DFT results

* AlCo (11-20) (P-6m2), film thickness 6.8 Å: PBEsol vacuum work function 4.26 eV
* MgZnO$_2$ (010) (Cm), film thickness 8.2 Å: r2SCAN calculated E$_g$ (direct) 2.585 eV [observed: MgZnO2 (alloy, P63mc): band gap = 4.5 eV (film)]
* Mo2S2SeTe, As substituting for Se in a sheet, 16.7% As: PBE thickness t measured between outermost atomic centres 3.454 angstrom, average of the 3 shortest interatomic distances from the doping site 2.582 angstrom, relative variation of the area per atom 0.741 %
* PtCdAl$_4$ (C2/m): PBEsol density of states within about 0.4 eV of the Fermi energy 0.314 states/eV per atom